Simulation summary

At the PBEsol level, the (11-20) surface plane of InAl3PAs3 in P3m1, trigonal (d_slab = 4.0 Å) shows an EA of 3.8 eV. At the r²SCAN level, Ti8Ta2Al4C5Cl in Pm, monoclinic (closely spaced impurity pair) shows a shortest Cl···Cl pair distance d_min of 3.082 angstrom. At the PBEsol level, the (001) surface plane of Ca2MgO3 in Immm, orthorhombic (d_slab = 14.6 Å) shows a surface energy per unit area of 1.5 J/m². At the LDA level, the (110) surface plane of MoCu4 in I4/mmm, tetragonal (d_slab = 5.4 Å) shows an electron work function of 4.5 eV. According to PBEsol, the (101) surface plane of HfTa2Al2 in P4/mbm, tetragonal (d_slab = 10.8 Å) has a surface energy per unit area of 2.5 J/m². According to r²SCAN, palladium-site manganese in TaPd2 in Immm, orthorhombic (sublattice concentration 1/18) has a ΔE_sub of 0.9 eV. According to r2SCAN+D3(BJ), the (10-10) surface plane of MgY3N in R-3c, rhombohedral (d_slab = 3.9 Å) has a mean density of states in a window of roughly ±0.2 eV centred on EF of 0.983 states/eV per atom. At the vdW-DF2 level, gallium-site aluminum (4-fold site) in ScIr2Ga7 in Fmmm, orthorhombic (sublattice concentration 1/21) shows a mean density of states in a window of roughly ±0.4 eV centred on EF of 0.427 states/eV per atom. At the r²SCAN level, a neutral nickel antisite on the sulfur site (next to 1 Ni and 3 Rh) in Rh5NiS8 in I-4m2, tetragonal (pure-element reservoirs, 28-atom supercell) shows a ΔEf of 3.1 eV. At the LDA level, Hf3Zr2V3N8 in R3m, rhombohedral (remark: doubtful: it includes the strain energy of another functional's geometry) shows an E_form of -2.1 eV/atom. According to PBEsol, Sr3PbO4 in Pm-3m, cubic has a bulk elastic modulus of 96 GPa. According to PBEsol, gallium-site tin in LaGa in C2/c, monoclinic (sublattice concentration 1/14) has a ΔE_sub of -0.5 eV. According to HSE06, zinc-site platinum in wurtzite ZnTe in P6_3mc, hexagonal (sublattice concentration 1/18) (remark: doubtful: a missing or small moment may come from starting with too little spin, or none) has a calculated maximum bandgap in the neighbourhood of the Fermi energy of 1.415 eV and a calculated electronic gap between occupied and empty levels of 0.000 eV. In the lab, ZnTe (P63mc) shows a band gap of 2.3 eV (nanostructure, micro-photoluminescence of single nanowires at room temperature). At the r2SCAN+D3(BJ) level, the (11-20) surface of SrRhZnIn in R3m (8.8 Å film) shows a surface energy per unit area of 1.1 J/m². At the r²SCAN level, tantalum-site sodium (3-fold site) in Ta4AlC3 in P6_3/mmc, hexagonal (dopant: Na, 12.5%) shows a mean density of states in a window of roughly ±0.4 eV centred on EF of 0.285 states/eV per atom. At the LDA level, a neutral P vacancy (site 2 of 6) in In3GaAl2P6 in Cm (36-atom cell, from the pure elements) (remark: doubtful: it includes the strain energy of another functional's geometry) shows a ΔEf of 3.3 eV. According to HISS+SOC, RuW3Ni2Cu2Al8 in Fmmm, orthorhombic has a calculated energy gap of 0.0 eV. At the r²SCAN level, MnRhCoSi in F-43m, cubic (remark: doubtful: it includes the strain energy of another functional's geometry) shows an E_form of -0.6 eV/atom. At the LDA level, the (0001) surface plane of Nb3W in R-3m, rhombohedral (d_slab = 4.6 Å) (remark: doubtful: it includes the strain energy of another functional's geometry) shows a surface energy per unit area of 3.1 J/m². According to LDA, the (11-20) surface plane of CsO3Br in R3m, rhombohedral (d_slab = 16.1 Å) has an EA of 2.3 eV. According to PBEsol, CsHg2TlTe2Se2 in C2, monoclinic has a VRH shear modulus G of 6.11 GPa, a Hill-averaged Young's modulus of 15.91 GPa, a highest Γ-point phonon frequency of the simulation cell of 232.7 cm^-1, a median energy of optical excitations of 3.275 eV, an alloy formation enthalpy from the I222 parent compounds CsHg2TlTe4 and CsHg2TlSe4 of 7.105 meV atom⁻¹ and a polycrystalline Poisson's ratio ν (Hill average) of 0.301. At the PBEsol level, the (110) surface plane of MnFeAl in P4/nmm, tetragonal (d_slab = 7.9 Å) shows an average nearest-neighbor distance of 2.339 angstrom, a distance between the top and bottom atomic planes of the slab of 6.323 angstrom and a min. internuclear distance of 2.189 angstrom. According to r2SCAN+rVV10, gallium-site titanium in Heusler FeCo2Ga (sublattice concentration 1/8) (remark: doubtful) has a mean density of states in a window of roughly ±0.4 eV centred on EF of 0.387 states/eV per atom, a spin polarisation near the Fermi level of -3.84 %, a M_tot per cell of 41.39 Bohr magnetons and a highest spin magnetic moment among all atomic sites of 3.017 Bohr magnetons. At the MS0 level, a neutral nitrogen interstitial in Yb4As3 in I-43d, cubic (28-atom simulation cell, As-rich chemical potentials) shows a ΔEf of 1.5 eV.